First-principles data

- KNaTe (Pnma), (001) face, 18.5 Å thick film: r2SCAN meta-GGA average nearest-neighbor distance 3.208 Å, slab thickness d between the centres of the outermost atoms 17.12 Å, shortest interatomic distance d<sub>min</sub> 2.987 Å
- HfSnGe<sub>2</sub>O<sub>8</sub> (Cmm2), neutral Hf<sub>Ge</sub> (site 2 of 2), relative to the pure elements, supercell of 24 atoms: DFT (PBEsol) energy of formation -5.49 eV
- ordered Ga<sub>0.75</sub>Al<sub>0.25</sub>P (Amm2): GW (G0W0@PBE) calculated band-gap energy 2.13 eV
- r-BN (R3m), sheet, 4 layers: rVV10 (remark: doubtful) conduction band minimum below the vacuum level 1.47 eV [observed: BN (cubic, F-43m): electron affinity -0.3 eV]
- MnB2 (P6/mmm): DFT (PBEsol) density of states within about 0.4 eV of the Fermi energy 0.259 states/eV per atom, maximum site-projected spin moment 2.121 μB [observed: ordered moment 2.6 μB (for Mn, by neutron diffraction)]
- tetragonal tungsten(VI) oxide (P4/ncc), (100) face, 7.9 Å thick film: DFT (PBEsol) average nearest-neighbor distance 1.784 Å, slab thickness d between the centres of the outermost atoms 7.992 Å, shortest interatomic distance d<sub>min</sub> 1.713 Å
- Bi<sub>2</sub>InSbTe<sub>6</sub>, neutral v<sub>Bi</sub> (site 1 of 2) in a sheet, 20-site supercell: DFT (PBE) (remark: doubtful) work function φ 5.25 eV
- Hf2S (P63/mmc), Cl substituting for S, 1 in 8: MACE-MPA-0 (machine-learned potential) ΔE<sub>sub</sub> 1.27 eV
- Li16Nb2N8O (R-3), neutral N interstitial, 27-atom cell, from the pure elements: DFT (PBEsol) (remark: doubtful: it includes the strain energy of another functional's geometry) energy of formation 1.91 eV
- ZnTiMoO6 (Cm), (010) surface, 3.7 Å film: DFT (PBE) (remark: doubtful: it includes the strain energy of another functional's geometry) specific surface energy 0.39 J/m^2
- Rb2SbCl6 (Fm-3m): PET-OMat-S (machine-learned potential) volume per atom 32.0 Å³/atom [observed: volume 28.96 Å³/atom (293 K, diffraction)]
- alpha-tantalum hemicarbide, (10-10) face, 10.7 Å thick film: MACE-MPA-0 (machine-learned potential) specific surface energy 3.20 J/m^2
- Cu3Au-type HfIr<sub>3</sub>, Mn<sub>Hf</sub>, 1 in every 8 substituted: PET-OMat-S (machine-learned potential) ΔE<sub>sub</sub> 2.88 eV
- D022 tantalum trialuminide: revPBE density of states within about 0.4 eV of the Fermi energy 0.191 states/eV per atom
- Ga2AlAs3 (Cm): DFT (PBE) lattice constant a 7.048 Å, lattice constant b 12.21 Å, unit-cell parameter c 4.076 Å
- GaSe, sheet: HSE06 hybrid DFT conduction band minimum below the vacuum level 3.57 eV
- AlB2-type yttrium diboride (P6/mmm): DFT-LDA density of states within about 0.4 eV of the Fermi energy 0.350 states/eV per atom
- magnesium metagermanate (MgGeO<sub>3</sub>) (C2/m), (100) face, 18.5 Å thick film: DFT (PBE) ionisation energy 7.89 eV
- CuCrSnS<sub>4</sub> (Imma), Ga<sub>Sn</sub>, 1 in every 4 substituted: DFT (PBEsol) ΔE<sub>sub</sub> -0.01 eV
- ZrSSe (P3m1), two-dimensional (2D) nanosheet, number of layers: 2: DFT-LDA (remark: doubtful) ionisation energy 6.02 eV
- TaWSe<sub>4</sub> (C2/m), two-dimensional (2D) nanosheet, number of layers: 1: PBE+D3(BJ) work function φ 5.27 eV
- zircon-type hafnium silicate, Nb<sub>Hf</sub>, 1 in every 6 substituted: revPBE calculated max. energy gap near E<sub>F</sub> 3.291 eV, calculated energy gap between occupied and unoccupied states 0.986 eV [observed: undoped HfSiO4 (amorphous): band gap 6.0 eV]
- rhombohedral sodium niobate (R3c): MACE-MPA-0 (machine-learned potential) volume per atom 12.6 Å³/atom [observed: volume 11.93 Å³/atom (84 K, diffraction)]
- theta-aluminum oxide, (100) face, 11.6 Å thick film: PBE+D3(BJ) (remark: doubtful: it includes the strain energy of another functional's geometry) specific surface energy 0.95 J/m^2 [observed: Al2O3 (phase not stated): mean surface energy 0.905 J/m² (polycrystal)]
- Mg4TiSiO8 (P3m1), F substituting for O (site 1 of 4), 12.5% F: PBEsol+U net spin magnetic moment per cell 1 μB, maximum site-projected spin moment 0.938 μB
- InGa<sub>2</sub>AlSb<sub>4</sub> (R3m), neutral Al<sub>Ga</sub> (site 1 of 2), relative to the pure elements, supercell of 32 atoms: r2SCAN meta-GGA energy of formation -0.05 eV
- ordered Si<sub>0.5</sub>Ge<sub>0.5</sub> (I-4m2), neutral v<sub>Si</sub> (next to 2 Ge and 2 Si), Si-rich case, periodic cell with 30 atoms: DFT (PBE) (remark: doubtful: it includes the strain energy of another functional's geometry) energy of formation 2.82 eV
- ordered SnS<sub>1.5</sub>Se<sub>0.5</sub> (R-3m): r2SCAN meta-GGA polycrystalline shear modulus in the Voigt-Reuss-Hill approximation 28.05 GPa, VRH-averaged elastic modulus E 69.14 GPa, single-crystal elastic constant C11 82.37 GPa, single-crystal elastic constant C12 23.43 GPa, single-crystal elastic constant C13 20.48 GPa, single-crystal elastic constant C33 94.69 GPa
- ordered In<sub>0.5</sub>Ga<sub>0.5</sub>N (P3m1): DFT-LDA lattice constant a 3.320 Å, unit-cell parameter c 5.451 Å, D<sub>calc</sub> 6.784 g/cm^3, average nearest-neighbor distance 1.976 Å, average distance d<sub>avg</sub> from Ga to the 4 nearest atoms 1.980 Å
- sodium carbide (NaC) (I4<sub>1</sub>/acd), (110) face, 7.2 Å thick film: PET-OMat-S (machine-learned potential) specific surface energy 0.44 J/m^2
- tetragonal PbVO<sub>3</sub>: DFT (PBEsol) density of states within about 0.4 eV of the Fermi energy 0.363 states/eV per atom, spin polarization near the Fermi level 94.07 %, maximum site-projected spin moment 0.672 μB
- ordered AlTe<sub>0.5</sub>Se<sub>0.5</sub>, S<sub>Se</sub> in a sheet, 1 in every 12 substituted: HSE06 hybrid DFT (remark: doubtful) conduction band minimum below the vacuum level 3.45 eV